Calculations on the barium iron oxide BaFe2O4 (#182) with r2SCAN+U yield a theoretical E_gap of 3.61 eV. Calculations on the cesium iodide CsI (#194) (spin-restricted) with GGA-PBE yield a theoretical E_gap of 3.72 eV. In experiments on CsI (Pm-3m), the band gap is 6.2 eV. Calculations on the silver copper bromide AgCuBr2 (#115) with r2SCAN+rVV10 yield a theoretical E_gap of 0.70 eV. With r²SCAN, we obtain for the rubidium sodium cadmium oxide Rb4Na6Cd2O7 (#148) a formation enthalpy of -1.17 eV/atom. Calculations on LiGe2N3 (#36) with a fit to the RPA's screening (on r2SCAN's bands) yield an inverse screening length of 1.39 Å⁻¹. With r²SCAN, we obtain for CaCd(CO3)2 (#155) a net magnetization of 0.00 μB/atom. Calculations on the vanadium tungsten nitride V4WN5 (#187) with GGA-PBE yield a net magnetization of 0.00 μB/atom. Calculations on AlPO4 (#9) with r2SCAN0 yield an average volume per atom of 13.9 Å^3/atom. In the lab, AlPO4 (P3121) shows a volume of 12.89 Å³/atom (diffraction). Calculations on the lithium vanadium chloride LiVCl3 (#63) with GGA-PBE yield a formation enthalpy of -1.36 eV/atom. With GGA-PBE, we obtain for Ga2TeSe2 (I41md) a net magnetization of 0.00 μB/atom. Calculations on CuI2Cl4 (Iba2) with r2SCAN+rVV10 yield an average volume per atom of 29.1 Å^3/atom. Calculations on La5Pb3As (P63/mcm) with r²SCAN yield a D_calc of 7.68 g/cm³, an energy above the lowest-energy combination of other phases of 16 meV/atom, a cohesive energy (E_coh) of 4.49 eV/atom and a total DOS at the Fermi energy of 0.15 per eV per atom.